DFT results

| crystal | space group | system | method | remark | result | experiment |
|---|---|---|---|---|---|---|
| monoclinic MgV2P2O10 | C2/m | - | rev-vdW-DF2+U | - | magnetic moment 0.13 μB/atom | - |
| polar orthorhombic ZrO2 | - | +3% biaxial (010) strain at constant perpendicular cell length | HSE06 hybrid DFT | - | calculated band gap 5.70 eV | ZrO2 (phase not stated): band gap = 5.8 eV (gate oxide) |
| orthorhombic Sc4SnSe3 | Cmmm | (010) in-plane biaxial strain of -2.25% | DFT (PBEsol) | - | average volume per atom 20.1 A^3/atom | - |
| tetragonal In2CS | I-42d | +4.5% axial strain along [110] at fixed cross-section | r2SCAN meta-GGA | - | lowest photon energy hν with α ≥ 10 μm⁻¹ 2.371 eV; 589 nm reflectivity 26.88 %; n at 589 nm 3.108; imaginary refractive index (589 nm) 0.356; n at 193 nm 1.805; imaginary refractive index (193 nm) 1.960 | - |
| In5GaTe8 | I-4 | - | r2SCAN meta-GGA | - | average volume per atom 33.3 A^3/atom | - |
| GaAl2Bi3 | P3m1 | - | DFT (PBEsol) | - | lowest q = 0 optical phonon frequency ν_opt (minus sign if imaginary) 21.44 cm⁻¹ | - |
| tetragonal TaMo3Ru10Co2 | I4/mmm | at a pressure of 7.5 GPa | r2SCAN meta-GGA | - | DOS near EF (about ±0.4 eV) 0.926 states/eV per atom | - |
| SiSn | Fm-3m | - | GFN1-xTB (tight binding) | - | average volume per atom 19.6 A^3/atom | - |
| rhombohedral Al6C3N2 | R-3m | - | MACE-MPA-0 (machine-learned potential) | - | average volume per atom 11.5 A^3/atom | volume = 11.08 Å³/atom (diffraction) |
| hexagonal W2Cu | P6_3/mmc | in the V2Cu lattice | DFT (PBEsol) | - | DOS near EF (about ±0.2 eV) 0.483 states/eV per atom | - |
| orthorhombic In4GaB2Sb7 | Imm2 | - | r2SCAN meta-GGA | - | mass density 5.796 g/cm3; mean nearest-neighbour (NN) spacing 2.559 Å; cell parameter a 4.303 Å; unit-cell edge length b 30.57 Å; length of lattice vector c 6.112 Å; avg. 1NN shell distance (Sb site) 2.624 Å | - |
| monoclinic Ge4SSe3 | Pm | +2% axial strain along [010] at fixed cross-section | DFT-LDA | doubtful: it relaxed to a cell whose proportions differ from the given one's by over 8% | calculated band gap 0.66 eV | GeS0.25Se0.75 (alloy, Pnma): band gap = 1.27 eV (nanostructure, diffuse reflectance) |
| orthorhombic Na2Rb2TeSe | Imma | - | MACE-MPA-0 (machine-learned potential) | - | formation enthalpy -0.98 eV atom⁻¹ | - |
| LiBa2CuAs2 | P-6m2 | - | PET-OMAD-S (machine-learned potential) | - | formation enthalpy -0.85 eV atom⁻¹ | - |
| orthorhombic Pb3CdSe4 | Amm2 | - | M08-SO | - | lowest photon energy hν with α ≥ 10 μm⁻¹ 3.508 eV; 589 nm reflectivity 29.03 %; n at 589 nm 3.336; n at 193 nm 1.666; imaginary refractive index (193 nm) 2.889 | - |
| tetragonal TaCo2Al5 | I4/mmm | - | MACE-MPA-0 (machine-learned potential) | - | formation enthalpy -0.43 eV atom⁻¹ | - |
| tetragonal Cs2CAs2 | I4/mmm | - | DFT (PBEsol) | - | imaginary refractive index (193 nm) 0.717; directionally averaged long-wavelength refractive index 1.827 | - |
| tetragonal MnPb2 | I4/mcm | - | DFT (PBEsol) | not the ground state | elastic stiffness c11 77.26 GPa; elastic stiffness c12 25.77 GPa; elastic stiffness c13 29.16 GPa; elastic stiffness c33 86.54 GPa; elastic stiffness c44 22.90 GPa; highest zone-center phonon frequency of the computed cell 164.2 cm⁻¹ | - |
| tetragonal Ti4TaAl5 | P4/mmm | (001) in-plane biaxial strain of +1.6% | DFT (PBEsol) | - | DOS near EF (about ±0.2 eV) 0.831 states/eV per atom; strain energy 4.646 meV atom⁻¹; mean in-plane stress σ∥ (positive = tensile) 3.127 GPa | - |
| tetragonal Ba2Pb4TiO8 | I4/mmm | - | DFT (PBEsol) | - | formation enthalpy -1.88 eV atom⁻¹ | - |
| RuCoNi2Si8 | R-3m | -3% uniaxial strain along [1-100] | DFT (PBEsol) | - | calculated band gap 0.00 eV | - |
| cubic TiAg | Pm-3m | - | r2SCAN meta-GGA | - | average volume per atom 17.5 A^3/atom | TiAg (P4/mmm): volume = 17.17 Å³/atom (diffraction) |
| rhombohedral ZnTe | R3m | - | PET-OMat-S (machine-learned potential) | - | Hill shear modulus 20.27 GPa; Young's modulus E in the Hill approximation 52.17 GPa; elastic stiffness c11 70.17 GPa; elastic stiffness c12 30.78 GPa; elastic stiffness c13 20.47 GPa; elastic stiffness c33 83.25 GPa | ZnTe (F-43m): shear modulus = 23.5 GPa, Young's modulus = 61.1 GPa |
| orthorhombic Zr5C4O | Immm | - | DFT (PBEsol) | - | lowest q = 0 optical phonon frequency ν_opt (minus sign if imaginary) 140.5 cm⁻¹ | - |